Pd by GGA-PBE => bulk modulus B 167 GPa; vs observed: bulk modulus = 180.8 GPa (298 K, isothermal)
Mn<sub>2</sub>Sr<sub>2</sub>O<sub>5</sub> (Pbam), spins alternating (100) planes by PBEsol+U => cell volume per atom 12.6 A^3/atom; vs observed: Mn2Sr2O5 (Pbam): volume = 12.58 Å³/atom (diffraction)
Pt<sub>2</sub>Co<sub>2</sub>GeSi<sub>3</sub> (Pm) by GGA-PBEsol => cell volume per atom 13.4 A^3/atom
TaMo<sub>2</sub>TiO<sub>8</sub> (Pmm2) by r2SCAN+rVV10 => formation energy from the elements -2.30 eV/atom